DFT results

| compound | space group | case | method | remark | result | expt. |
|---|---|---|---|---|---|---|
| magnesium nickel phosphide Mg2Ni3P | R-3m | - | PBEsol | - | DOS near EF (about ±0.2 eV) 0.504 states/eV per atom | - |
| ordered PtS0.5Se1.5 | C2/m | - | PBE+D3(BJ) | - | atomic volume 19.2 Å³/atom | - |
| cubic perovskite RbMnF3 | Pm-3m | +1% uniaxial strain along [110] | CHGNet 0.3.0 (machine-learned potential) | - | total energy per atom referenced to zero strain 0.311 meV per atom; uniaxial stress (tension positive) 0.614 GPa | - |
| W3MoO12 | Pmm2 | -1.5% uniaxial strain along [001] | PBEsol | doubtful | conduction-band effective mass 0.22 m0 | - |
| lead tin titanium oxide Pb2SnTiO6 | P4/mmm | at 9 GPa | PBEsol | - | calculated band gap Eg 2.42 eV | - |
| alpha-Sn | - | - | LDA | - | atomic volume 33.9 Å³/atom | volume 34.19 Å³/atom (diffraction) |
| ZrPd3Si3Ge | Pm | - | PBEsol | - | atomic volume 15.4 Å³/atom | - |
| ordered Mg0.25Zn0.75O | P4/mmm | - | HSE06 | - | calculated minimum direct band gap 4.309 eV | Mg0.25Zn0.75O (alloy, P63mc): band gap 3.83 eV (film, optical absorption) |
| cubic perovskite BaTiO3 | - | at 3 GPa | GW (G₀W₀@PBE) | - | calculated minimum direct band gap 3.198 eV | BaTiO3 (Pm-3m) at ambient pressure: band gap 3.41 eV (thermal gap from high-temperature equilibrium conductivity (above 600 C), conductivity minimum vs PO2) |
| W4GeC3 | P-43m | - | MACE-MPA-0 (machine-learned potential) | - | lowest ω_opt(Γ) (< 0 if imaginary) 44.69 1/cm | - |
| ordered Sc0.5In0.5N | C2/m | -0.5% biaxial strain in the (001) plane | LDA | - | total energy per atom referenced to zero strain 0.723 meV per atom; avg. in-plane stress (+ = tension) -2.004 GPa | - |
| B2NAs | P-6m2 | on the lattice of B2NP | HSEsol | - | calculated band gap Eg 0.00 eV | - |
| LaLuF6 | P2/m | +1.6% uniaxial strain along [010] | PBE | - | maximum first-shell La–neighbour separation r_max 2.468 Å; average strain perpendicular to the loading direction -0.322 % | - |
| w-AlN | - | on the lattice of GaN | HSEsol | - | calculated band gap Eg 4.81 eV | unstrained AlN (P63mc): band gap 6.23 eV (300 K) |
| intermetallic FePt2Ni4 | R-3m | -1.6% biaxial strain in the (0001) plane | PBE | - | magnetic moment per atom 0.85 Bohr magnetons per atom | - |
| ordered GaSe0.875S0.125 | P3m1 | -0.5% biaxial strain in the (0001) plane | PBE+D3(BJ) | - | lattice constant a 3.733 Å; unit-cell edge length c 31.66 Å; density 4.967 g/cc; mean nearest-neighbour (NN) spacing 2.445 Å; distance from gallium to the closest atom in its first coordination shell 2.385 Å; maximum first-shell Ga–neighbour separation r_max 2.466 Å | - |